Computed values

GFN1-xTB (tight binding) run on ω-Ti, [112̄0] axis strained uniaxially by +1% finished: softest optical mode frequency at q = 0 (negative if unstable) = -43.05 cm⁻¹
PET-MAD-S 1.6 (machine-learned potential) run on BaTiO3 (Amm2), +1.2% biaxial strain in the (001) plane finished: E(ε) − E(0) = 3.757 meV/atom, average in-plane stress (σ_xx + σ_yy)/2 (tensile > 0) = 3.741 GPa
PBE run on Ti₈Mo₄CN₃ (P3̄m1, #164) finished: D(E) averaged from about 0.4 eV below to about 0.4 eV above E_F = 0.898 states/eV per atom
PBEsol run on perovskite YCrO₃, +1.5% (001) biaxial strain (remark: not the ground state) finished: highest spin magnetic moment among all atomic sites = 2.340 μB, E(ε) − E(0) = 4.816 meV/atom, average in-plane stress (σ_xx + σ_yy)/2 (tensile > 0) = 4.789 GPa [expt.: unstrained YCrO3 (orthorhombic perovskite, Pnma): ordered moment 3 μB (for Cr, neutron diffraction)]
CHGNet 0.3.0 (machine-learned potential) run on orthorhombic MgSiN₂ (Pna2₁, #33) finished: volume = 10.9 Å³ per atom
PBEsol run on In5P2Sb3 (R3m), -0.75% biaxial strain in the (11-20) plane finished: relative change in the (112̄0) interplanar spacing = 0.588 %
WC run on PtFe (Pm3̄m, #221), constrained to the MnFe lattice finished: magnetic moment per atom = 1.10 Bohr magnetons per atom [expt.: unstrained PtFe (P4/mmm): saturation moment per atom 1.7 μB (magnetization)]
HSE06 run on hexagonal Na₃Bi (P6₃/mmc, #194) finished: calculated electronic band gap = 0.00 eV [expt.: Na3Bi (6-layer polytype, P63/mmc): band gap 0.07 eV (film, 3 layers, 4.5 K, scanning tunnelling spectroscopy)]
PBE run on ordered Hg₀.₅Mg₀.₅Te (P6₃mc, #186) finished: Voigt–Reuss–Hill shear modulus = 12.21 GPa, E_VRH = 32.70 GPa, elastic stiffness constant C11 = 53.12 GPa, elastic stiffness constant C12 = 28.54 GPa, elastic stiffness constant C13 = 21.77 GPa
r2SCAN run on ordered In₀.₂Ga₀.₈P₀.₄Sb₀.₆ (R3m, #160) finished: D(E) averaged from about 0.2 eV below to about 0.2 eV above E_F = 0.022 states/eV per atom
WC run on rhombohedral Sb (R3̄m, #166), +0.75% (0001) biaxial strain finished: E(ε) − E(0) = 1.009 meV/atom, average in-plane stress (σ_xx + σ_yy)/2 (tensile > 0) = 0.719 GPa
MACE-MPA-0+D3(BJ) (machine-learned potential) run on ordered Sn₀.₅Ge₀.₅F₄ (C2/m, #12) finished: volume = 13.8 Å³ per atom
revPBE run on Mn₃S₂Se (I4̄m2, #119), ↑↓↑↓ spin stacking of (100) planes finished: calculated electronic band gap = 1.50 eV
LAK run on Cu₅NiSn₂ (Pmm2, #25) finished: D(E) averaged from about 0.2 eV below to about 0.2 eV above E_F = 0.330 states/eV per atom
PBE run on trigonal Te (P3121) finished: volume = 35.1 Å³ per atom [expt.: volume 33.99 Å³/atom (diffraction)]
PBEsol run on ordered Cd₀.₇₅Hg₀.₂₅Se₀.₂₅S₀.₂₅Te₀.₅ (P3m1, #156) finished: unit-cell edge length a = 4.410 Å, length of lattice vector c = 14.45 Å, ρ_calc = 6.168 g cm⁻³, ⟨d_NN⟩ = 2.650 Å
PBE run on MnRuAs (P6̄2m, #189), at 1.5 GPa finished: magnetic moment per atom = 1.32 Bohr magnetons per atom [expt.: MnRuAs (Fe2P type, P-62m) at ambient pressure: saturation moment per atom 1.3 μB]
PBEsol run on Co₂Ni₅ (Immm, #71), [100] axis strained uniaxially by +2% finished: unit-cell edge length a = 2.490 Å, unit cell dimension b = 3.423 Å, length of lattice vector c = 17.16 Å, ρ_calc = 9.340 g cm⁻³, ⟨d_NN⟩ = 2.438 Å, shortest Ni–X distance (X in the first shell) = 2.430 Å
PBE run on thortveitite (Sc₂Si₂O₇), -1% (001) biaxial strain finished: volume = 11.7 Å³ per atom [expt.: unstrained Sc2Si2O7 (C2/m): volume 11.47 Å³/atom (diffraction)]
r2SCAN run on Sn2TiZrO6 (P4/mmm) finished: calculated electronic band gap = 1.94 eV
r2SCAN run on Ge₂Si₅C₅ (Cm, #8), at 16 GPa finished: ⟨d_NN⟩ = 1.788 Å
optB88-vdW run on MoReSe₄ (P2₁/m, #11) finished: D(E) averaged from about 0.4 eV below to about 0.4 eV above E_F = 0.348 states/eV per atom
PBE run on TaInO2 (P-6m2) finished: softest optical mode frequency at q = 0 (negative if unstable) = 37.52 cm⁻¹
r2SCAN run on Ba2InSbO6 (P4/mmm) finished: elastic stiffness constant C33 = 224.8 GPa, elastic stiffness constant C44 = 76.82 GPa, Hill-averaged Poisson ratio = 0.246, longitudinal wave speed c_L in a polycrystal = 6.027 km s⁻¹, v_t (polycrystal) = 3.499 km s⁻¹, Debye temperature derived from elastic moduli = 474.3 K
r2SCAN run on GeSc₂Se₂Te₂ (I4̄m2, #119) finished: effective mass of electrons = 0.49 m_0
PBEsol run on HfTi3Si4 (Pm) finished: D(E) averaged from about 0.2 eV below to about 0.2 eV above E_F = 0.303 states/eV per atom
MACE-MPA-0 (machine-learned potential) run on SrPbTi₂O₆ (I4mm, #107) (remark: without LO-TO splitting) finished: highest-frequency Γ mode without LO–TO splitting = 793 cm⁻¹
r²SCAN+rVV10 run on cubic SrTiO3 (Pm-3m), +4.5% biaxial strain in the (001) plane (remark: without LO-TO splitting) finished: highest-frequency Γ mode without LO–TO splitting = 552 cm⁻¹ [expt.: unstrained SrTiO3 (cubic perovskite, Pm-3m): highest zone-centre phonon 544 cm⁻¹ (single crystal, 300 K, infrared ellipsometry)]
PBE run on CrMoO6 (P4mm), on the lattice of WMoO6 (remark: doubtful) finished: ⟨d_NN⟩ = 1.750 Å, ⟨d⟩ from the Cr site to its 5 NNs = 1.800 Å
PET-OMat-S (machine-learned potential) run on alpha-Zr (P6₃/mmc, #194), +1.5% (101̄0) biaxial strain finished: volume = 23.7 Å³ per atom [expt.: unstrained Zr (P63/mmc): volume 23.28 Å³/atom (diffraction)]
HSE06@PBE run on rock-salt MgSe finished: calculated E_g (direct) = 3.370 eV [expt.: MgSe (zinc blende, F-43m): band gap 4.05 eV (300 K)]
rev-vdW-DF2 run on WMo₂VS₈ (Imm2, #44), -3.6% (010) biaxial strain finished: volume = 16.6 Å³ per atom